DFT results

r2SCAN+rVV10 run on InS (C2/m), +1% biaxial strain in the (001) plane, other dimensions held finished: lowest optical phonon frequency at Γ (imaginary shown as negative) = 64.49 1/cm
GGA-PBEsol run on LiCrSSe (Cm) finished: volume per atom = 16.2 Å^3/atom
GGA-PBEsol run on WSe2, atomically thin sheet, +1% biaxial strain in its plane finished: electron effective mass = 0.32 mₑ
GGA-PBEsol run on Hf2ZrTiO8 (C222), +3.6% biaxial strain in the (001) plane, other dimensions held finished: avg. NN distance r_NN = 2.050 Å, d_min(Zr–first shell) = 2.131 Å, longest Zr–neighbour distance in the first coordination sphere = 2.132 Å
GGA-PBE run on TiCu (P3m1) finished: ρ_calc = 6.280 g/cm3, avg. NN distance r_NN = 2.687 Å, length of lattice vector a = 2.776 Å, cell parameter along the c axis = 13.24 Å, avg. NN distance at the Ti site (12 neighbors) = 2.773 Å; vs measured: TiCu (amorphous): density = 6.25 g/cm³
GGA-PBEsol run on MoO3, sheet, +1.2% biaxial strain in its plane finished: electron affinity (EA) = 6.70 eV
optB88-vdW run on zinc-blende CdSe (F-43m) finished: polycrystalline shear modulus in the Voigt-Reuss-Hill approximation = 13.95 GPa, Young's modulus E in the Hill approximation = 38.29 GPa, elastic stiffness constant C11 = 60.28 GPa, elastic stiffness constant C12 = 45.22 GPa, elastic stiffness constant C44 = 21.04 GPa; vs measured: CdSe (F-43m): Young's modulus = 53 GPa (film, on GaSb (211)B substrate, nanoindentation); CdSe (P63mc): shear modulus = 15.29 GPa (polycrystal, 295 K, from pulse-echo speeds of sound)
GGA-PBEsol run on TiPdGe (P-62m) finished: length of lattice vector a = 6.554 Å, cell parameter along the c axis = 3.689 Å, ρ_calc = 8.238 g/cm3, avg. NN distance r_NN = 2.550 Å, d_min(Pd–first shell) = 2.466 Å, longest Pd–neighbour distance in the first coordination sphere = 2.505 Å; vs measured: a = 6.603, c = 3.7 Å (X-ray diffraction)
LDA run on K3SbCl6 (Fm-3m) finished: electron effective mass = 0.61 mₑ
MACE-MPA-0+D3(BJ) (machine-learned potential) run on BiSbTe3, atomically thin sheet, +0.5% biaxial strain in its plane finished: lowest optical phonon frequency at Γ (imaginary shown as negative) = 43.73 1/cm
LDA run on Pb2FeI6 (Fm-3m) finished: ρ_calc = 7.480 g/cm3, avg. NN distance r_NN = 2.757 Å, length of lattice vector a = 10.30 Å, avg. NN distance at the Pb site (12 neighbors) = 3.643 Å
GGA-PBE run on Pd3Ru3GeSi2 (P-6), on the lattice of Pd3Ni3GeSi2 finished: DOS within ~0.2 eV of E_F = 0.875 states/eV per atom
GGA-PBE run on rutile MgF2, -0.8% uniaxial strain along [110] finished: length of lattice vector a = 4.665 Å, cell parameter along the c axis = 3.092 Å, ρ_calc = 3.075 g/cm3, avg. NN distance r_NN = 2.002 Å, d_min(Mg–first shell) = 1.994 Å, longest Mg–neighbour distance in the first coordination sphere = 2.022 Å; vs measured: unstrained MgF2 (sellaite, P42/mnm): density = 3.148 g/cm³; unstrained MgF2 (sellaite, rutile type, P42/mnm): a = 4.621, c = 3.05 Å (291 K, X-ray diffraction)
GGA-PBEsol run on Co3Fe2 (C2/m) finished: volume per atom = 10.7 Å^3/atom
SevenNet-l3i5 (machine-learned potential) run on ordered Hf0.5Zr0.5O2 (Pmmn), -1.6% uniaxial strain along [100] finished: volume per atom = 11.5 Å^3/atom
r²SCAN run on CaMg2Bi2 (P-3m1), +1.5% uniaxial strain along [0001] finished: electron effective mass = 0.07 mₑ
PBE0@PBE run on LaYAl2O6 (I-42m), +1% biaxial strain in the (100) plane finished: theoretical direct band gap = 6.083 eV
GGA-PBEsol run on BAl2Sb2As (P3m1) finished: elastic stiffness constant C33 = 152.2 GPa, elastic stiffness constant C44 = 28.61 GPa
SevenNet-0 (machine-learned potential) run on RbVMnO6 (Imma), +0.75% biaxial strain in the (100) plane finished: strain-induced change in total energy = 0.674 meV atom⁻¹, half-trace of the in-plane stress tensor (compression negative) = 1.029 GPa
GGA-PBEsol run on cubic Cs3AlF6, -0.5% uniaxial strain along [110] (remark: without LO-TO splitting) finished: maximum zone-center phonon frequency (no LO-TO splitting) = 548 1/cm
GGA-PBEsol run on Ta2Nb2VN5 (Imm2), at 4 GPa finished: length of lattice vector a = 3.037 Å, b-axis lattice constant = 4.292 Å, cell parameter along the c axis = 15.42 Å, ρ_calc = 11.05 g/cm3, avg. NN distance r_NN = 2.116 Å, d_min(V–first shell) = 2.010 Å
LDA run on Al4PN3 (P-43m) (remark: without LO-TO splitting) finished: maximum zone-center phonon frequency (no LO-TO splitting) = 581 1/cm
SevenNet-0 (machine-learned potential) run on ordered Ta0.25Nb0.75WMo (Cm) finished: polycrystalline shear modulus in the Voigt-Reuss-Hill approximation = 30.29 GPa, Young's modulus E in the Hill approximation = 87.13 GPa
PBE+U run on Eu5Ni6Pb4Sn14 (F-43m) finished: volume per atom = 24.8 Å^3/atom
r²SCAN run on β-Ge3N4 (P63/m), +1.6% uniaxial strain along [0001], other dimensions held finished: strain-induced change in total energy = 4.166 meV atom⁻¹, uniaxial stress σ (positive in tension) = 6.647 GPa
PBE+SOC run on NbN (Fm-3m) finished: DOS within ~0.2 eV of E_F = 0.444 states/eV per atom, mean carrier speed at the Fermi energy = 8.609 10⁵ m/s
r2SCAN+D3(BJ) run on 3R-WS2 (R3m), -0.75% biaxial strain in the (0001) plane finished: volume per atom = 17.8 Å^3/atom; vs measured: unstrained WS2 (R3m): volume = 17.74 Å³/atom (diffraction)
SevenNet-l3i5 (machine-learned potential) run on CoZnOTe (R3m), +1% biaxial strain in the (0001) plane, other dimensions held finished: strain-induced change in total energy = 2.026 meV atom⁻¹, half-trace of the in-plane stress tensor (compression negative) = 1.945 GPa
r²SCAN run on NbO2 (Fm-3m) finished: ρ_calc = 6.752 g/cm3, avg. NN distance r_NN = 2.153 Å, length of lattice vector a = 4.972 Å, min. NN distance for Nb = 2.153 Å; vs measured: NbO2 (I41/a): density = 5.9 g/cm³ (X-ray)
GGA-PBE run on TiPdSi2 (P21/m), -1.6% biaxial strain in the (100) plane finished: length of lattice vector a = 5.007 Å, b-axis lattice constant = 3.488 Å, cell parameter along the c axis = 6.869 Å, ρ_calc = 5.844 g/cm3, avg. NN distance r_NN = 2.439 Å, d_min(Ti–first shell) = 2.612 Å
HSE06@PBE run on Zn3S2Se (P3m1), +4.5% biaxial strain in the (0001) plane, other dimensions held finished: theoretical direct band gap = 2.209 eV
rev-vdW-DF2 run on Sn2C3 (R3m) finished: volume per atom = 14.2 Å^3/atom